Calculated properties

r2SCAN run on MnAu2Al in No. 47, at the lattice parameters of MnAu2Ga finished: net magnetization = 0.00 μ_B/atom; vs lab value: unstrained MnAu2Al (Fm-3m): saturation moment per atom 0.775 μB
PBEsol+U run on CdZnSSe in No. 186, -1% (10-10) biaxial strain finished: calculated bandgap energy = 1.16 eV; vs lab value: Cd0.5Zn0.5S0.5Se0.5 (wurtzite, P63mc): band gap 2.45 eV (film, 300 K, optical transmission)
LDA run on Mn3Co2IrSi6 in No. 12 finished: average DOS within approximately ±0.4 eV of the Fermi level = 0.442 states/eV per atom
HSE06 run on Np2Te5 in No. 137 finished: average DOS within approximately ±0.4 eV of the Fermi level = 0.534 states/eV per atom, spin polarization near the Fermi level = 46.93 %, largest local spin magnetic moment μ_spin = 3.718 μ_B
r2SCAN run on LaCu5 in F-43m finished: cell volume per atom = 15.2 Å^3/atom
r2SCAN run on Mg3HgTeSe3 in No. 46 finished: average electron effective mass = 0.16 m_0
SevenNet-0 (machine-learned potential) run on Zr2HfTaC2N2 in No. 12 finished: formation energy from the elements = -1.27 eV per atom
rVV10 run on C28H16N2 in No. 15, at p = 4.5 GPa (remark: without LO-TO splitting) finished: maximum zone-center phonon frequency (no LO-TO splitting) = 3197 cm-1
HSE06 run on Hf2N2Se in No. 194 finished: calculated bandgap energy = 1.44 eV
PET-MAD-S 1.6 (machine-learned potential) run on Cs3RhClF5 in Cm finished: bulk elastic modulus = 13 GPa
PBEsol run on Cu2CrGeSe4 in No. 121 finished: formation energy from the elements = -0.17 eV per atom
HSE06 run on Ag2ClI in No. 156, uniaxially strained by +1% along [11-20] finished: calculated smallest direct gap = 1.649 eV
v2-sregTM run on MgTa2S4 in No. 44 finished: calculated smallest direct gap = 0.519 eV
rVV10 run on TiTa2WS8 in No. 10 finished: formation energy from the elements = -1.09 eV per atom
PET-MAD-S 1.6 (machine-learned potential) run on SnHgZn2S4 in I-42m, -1% biaxial strain in the (001) plane finished: E_strain = 0.679 meV/atom, average in-plane normal stress (+ tensile, − compressive) = -0.455 GPa
N12 run on CoNi3 in P-6m2, +1.5% biaxial strain in the (0001) plane finished: cell volume per atom = 10.6 Å^3/atom
HSE06 run on Ba2Bi2O5 in P21/c finished: calculated smallest direct gap = 3.016 eV
HSE06 run on CsScTe2 in No. 194, at the lattice parameters of RbScTe2 finished: calculated bandgap energy = 1.63 eV
PBEsol run on CsKPdSe2 in No. 44 finished: calculated smallest direct gap = 1.373 eV
optPBE-vdW run on Ce2NiRh5B2 in No. 139 finished: average DOS within approximately ±0.2 eV of the Fermi level = 1.443 states/eV per atom, spin polarization near the Fermi level = 79.88 %, largest local spin magnetic moment μ_spin = 0.474 μ_B
LDA run on β1-Cu3Al in No. 225, (110) in-plane biaxial strain of +1.5%, no out-of-plane cell relaxation finished: average DOS within approximately ±0.2 eV of the Fermi level = 0.269 states/eV per atom, Fermi velocity averaged over the Fermi surface = 11.82 10⁵ m/s
LDA run on Nb3VSe10 in No. 6, (001) in-plane biaxial strain of +2%, no out-of-plane cell relaxation finished: average DOS within approximately ±0.4 eV of the Fermi level = 0.278 states/eV per atom
MACE-MPA-0 (machine-learned potential) run on Mg2AsBiO6 in No. 146, at the lattice parameters of Mg2ScBiO6 finished: elastic stiffness c44 = 51.81 GPa, Voigt-Reuss-Hill Poisson ratio ν_VRH = 0.299, polycrystalline longitudinal sound velocity = 5.753 km/s, polycrystalline shear wave velocity = 3.082 km/s, Debye temperature from elastic wave velocities = 447.1 K
HSEsol run on ZnLuAlSe4 in No. 82, at p = 1 GPa finished: threshold energy for strong absorption (10 per micrometer) = 3.581 eV, reflectance at 589 nm = 24.79 %, n at 589 nm = 2.983, extinction coefficient κ (λ = 589 nm) = 0.000, n at 193 nm = 2.254, extinction coefficient κ (λ = 193 nm) = 2.256